First-principles data

Within HSE06, HfBi2 in P4/nmm is found to have a bulk modulus B0 of 81 GPa.

Within LDA, MnFeAl4 in P4/mmm is found to have a DOS near EF (about ±0.4 eV) of 0.585 states/eV per atom, a spin polarisation of the electronic states near the Fermi level of -37.08 % and a maximum spin magnetic moment on a single atom of 0.940 Bohr magnetons.

Within BEEF-vdW, an atomically thin sheet of Mn2Ga2Se5 (two layers, turned 180°, Se over a deeper Se) is found to have a computed VBM–CBM gap of 0.00 eV.

Sr2H2O2ClBr in P3m1 was studied in DD-RSH-CAM, where its computed VBM–CBM gap equals 7.59 eV.

TiGaRuIr in P3m1 (3 + 3 superlattice) was studied in r2SCAN, where its ρ_calc equals 12.09 g/cm^3, its mean nearest-neighbor separation equals 2.591 Å, its unit-cell edge length a equals 4.306 Å, its c-axis length equals 10.54 Å, its average nearest-neighbor distance around Ga (CN = 8) equals 2.642 Å and its average nearest-neighbor distance around Ti (CN = 8) equals 2.633 Å.

Cs2CaMgSb2 in P-4m2 was studied in HSE06, where its E_form equals -0.80 eV per atom.

Sc2Ir4SnGe in P4/nmm (2 + 2 superlattice) was studied in PBEsol, where its bulk modulus B0 equals 210 GPa.

Within PBEsol, BaSrTi2O6 (BST50) in Pmm2 (1 + 1 superlattice) is found to have a V/N of 12.2 Å³ per atom.

Lu3PbC in Pm-3m was studied in PBEsol, where its computed VBM–CBM gap equals 0.00 eV.

Ta2NbMo3 in C2/m was studied in v2-sregTM, where its DOS near EF (about ±0.4 eV) equals 0.724 states/eV per atom.

SrAlBi2 in P4/mmm was studied in PET-MAD-S 1.6 (machine-learned potential), where its C44 equals 21.79 GPa, its highest Gamma-point phonon wavenumber of the calculated cell equals 151.0 cm⁻¹, its ν (Hill average) equals 0.329, its polycrystalline P-wave velocity equals 2.855 km/s, its transverse elastic wave velocity in the polycrystal equals 1.441 km/s and its Debye temperature from elastic constants equals 155.9 K.

Within HSE06, NiZnGa in P42/mmc is found to have a computed VBM–CBM gap of 0.00 eV.

Within optPBE-vdW, Ba4Sb2Sn2AsP in Pm (1 + 1 superlattice) is found to have a V/N of 39.1 Å³ per atom.

RbAuC2 in P42/mmc was studied in AK13 (remark: doubtful), where its directional harmonic mean hole mass ⟨1/mh*⟩⁻¹ equals 0.894 m_0.

Within r²SCAN+D3(BJ), an atomically thin sheet of LuOBr (lutetium oxybromide) (two layers, parallel, Br over Br) is found to have an electron affinity χ of 3.22 eV.

Within SCAN+rVV10, V2RuPt in Pmmm (1 + 1 superlattice) (remark: doubtful: it includes the strain energy of another functional's geometry) is found to have an E_form of -0.51 eV per atom.

Within mBJ, K6OSeS in P3m1 (1 + 1 superlattice) (remark: doubtful) is found to have a directional harmonic mean hole mass ⟨1/mh*⟩⁻¹ of 5.186 m_0.

Within PBEsol, Ti6NiPt in F4132 (2 + 2 superlattice) is found to have a V/N of 15.0 Å³ per atom.

Within r2SCAN, TiPtSi2 in Cmcm is found to have an E_form of -0.69 eV per atom.

Within r2SCAN, Ti4GaCuZn6 in P2/c (2 + 2 superlattice) is found to have an E_form of -0.30 eV per atom.

Within r2SCAN, YAgSi in P63/mmc is found to have a unit-cell edge length a of 4.353 Å, a c-axis length of 7.576 Å, a ρ_calc of 6.007 g/cm^3, a mean nearest-neighbor separation of 2.724 Å and an average nearest-neighbor distance around Si (CN = 3) of 2.513 Å.

NbVRu4Zn2 in P4/mmm (2 + 2 superlattice) was studied in PBEsol, where its E_form equals -0.21 eV per atom.

AgIn2 in P63/mmc was studied in r²SCAN+SOC, where its DOS near EF (about ±0.4 eV) equals 0.334 states/eV per atom.

Within PBEsol, CoIn2 in I4/mcm is found to have a V/N of 18.3 Å³ per atom. In the lab, CoIn2 (Fddd) shows a volume of 18.46 Å³/atom (diffraction).

Hf2ZrScNb4 in Cmm2 (1 + 1 superlattice) was studied in vdW-DF2, where its E_form equals 0.09 eV per atom.

Within LDA, LiSeAsS in Pm is found to have a bulk modulus B0 of 42 GPa.

TaWRh4Ni2 in Amm2 (3 + 3 superlattice) was studied in PBEsol, where its V/N equals 13.4 Å³ per atom.

Within PBEsol, quaternary Heusler MnFeCoGa (1 + 1 superlattice) is found to have a V/N of 11.3 Å³ per atom.

YNiPtB2C in Cmmm (2 + 2 superlattice) was studied in HSE06, where its V/N equals 11.7 Å³ per atom.

Within LDA, an atomically thin sheet of CaTlSCl (two layers, turned 180°, Tl over S) is found to have a computed lowest direct bandgap of 1.266 eV.

Within r2SCAN, HfMn2AsP in Pmmn (2 + 2 superlattice) is found to have an E_form of -0.41 eV per atom.

V3Cr3Au2 in R32 (1 + 1 superlattice) was studied in PBEsol (remark: doubtful), where its V/N equals 13.3 Å³ per atom.